DFT results

## Li2SrSnSe4 (I-42m), (100) surface, 3.5 Å film
r²SCAN results
computed min. direct gap: 2.368 eV

## rhombohedral ScInSe2 (11-20) (R3m), 9.6 Å film
r²SCAN results
computed min. direct gap: 1.077 eV

## monoclinic In3Ga3SSe5 (Cm), two-dimensional crystal, 1 layer
HISS results
computed min. direct gap: 2.887 eV

## monoclinic Rb2TeO2F4 (110) (C2/m), 15.6 Å film
HSE06 results
computed min. direct gap: 5.215 eV

## monoclinic Sr2NbN3 (001) (C2/c), 18.7 Å film
sX-LDA results
computed min. direct gap: 2.438 eV

## tetragonal sodium gallate (NaGaO2) (I-42d)
HSE06 results
computed min. direct gap: 4.534 eV

## monoclinic Ba2HgAsSb (100) (P2_1/m), 15.3 Å film
HSE12s results
computed min. direct gap: 0.821 eV

## HgZn4S2Te3 (Cm), (010) surface, 6.2 Å film
vdW-DF3-opt1 results
computed min. direct gap: 1.531 eV

## CaZnAsCl (R-3m)
r²SCAN+D3(BJ) results
computed min. direct gap: 1.359 eV

## LiSnBr3 (Cmc21)
HSE12 results
computed min. direct gap: 3.926 eV

## rhombohedral AlP3 (10-11) (R-3m), 10.2 Å film
HSE12 results
computed min. direct gap: 1.699 eV

## CaMg2AsSb (P3m1), (11-20) surface, 9.0 Å film
MS-PBEl results
computed min. direct gap: 1.534 eV

## tetragonal Hg2Zn3S4Se (100) (I-4m2), 5.9 Å film
HSE06 results
computed min. direct gap: 2.264 eV

## tetragonal cadmium selenide (CdSe) (P4_2/mnm)
HSEsol results
computed min. direct gap: 1.530 eV
observed: CdSe (P63mc): band gap 1.7 eV (bulk)

## orthorhombic ScInN2 (Pmma)
HISS results
computed min. direct gap: 2.505 eV

## rhombohedral InAl4P4As (R3m)
HSE06 results
computed min. direct gap: 2.804 eV

## orthorhombic AgS2 (Fmmm), two-dimensional crystal, 1 layer
MVS results
computed min. direct gap: 1.141 eV

## monoclinic HfSn3S4Se4 (Cm), two-dimensional crystal, 2 layers
HSEsol+SOC results
computed min. direct gap: 1.192 eV

## Rb2CdSnCl6 (R-3)
HSE06 results
computed min. direct gap: 3.600 eV

## tetragonal RbAuC2 (110) (P4/mmm), 9.5 Å film
PBEsol results
computed min. direct gap: 1.899 eV

## tetragonal BaZrN2 (100) (P4/nmm), 10.3 Å film
PBEsol results
computed min. direct gap: 1.376 eV
observed: bulk BaZrN2 (P4/nmm): smallest direct gap 1.99 eV (298 K, diffuse reflectance)

## trigonal In4PAsSb2 (11-20) (P3m1), 11.0 Å film
HSE06 results
computed min. direct gap: 1.225 eV

## La2PAs (P4/mmm), (110) surface, 12.1 Å film
HSE06 results
computed min. direct gap: 0.177 eV

## monoclinic In3Se2S2 (110) (C2/m), 14.8 Å film
BEEF-vdW results
computed min. direct gap: 0.493 eV

## ZrSeHI (R3m)
r²SCAN+D3(BJ) results
computed min. direct gap: 2.163 eV

## cadmium germanium nitride (CdGeN2), slab model of the (010) surface, about 14 Å thick (on the ordered crystal's own axes), with Hg for the outermost Cd
HISS results
computed min. direct gap: 2.924 eV

## HfGeN2O (Cc)
HSE03 results
computed min. direct gap: 4.563 eV

## Ga4AlN2P3 (R3m), (11-20) surface, 7.2 Å film
HSE06 results
computed min. direct gap: 1.958 eV

## CuIrS2 (C2/m), (100) surface, 5.8 Å film
HSE06 results
remark: doubtful: the cells may differ in a second way, such as a distortion that only some of them made, so their differences needn't come from the stated change
computed min. direct gap: 1.674 eV

## orthorhombic Sc2CoAs (110) (Amm2), 7.8 Å film
PBEsol results
remark: doubtful: the gap is so narrow that the bands may be crossed or inverted
computed min. direct gap: 0.101 eV

## trigonal BeZn2SeTe2 (11-20) (P3m1), 10.2 Å film
HSE06 results
computed min. direct gap: 2.729 eV

## monoclinic InAl4As3Sb2 (010) (Cm), 8.4 Å film
HSE06 results
computed min. direct gap: 1.838 eV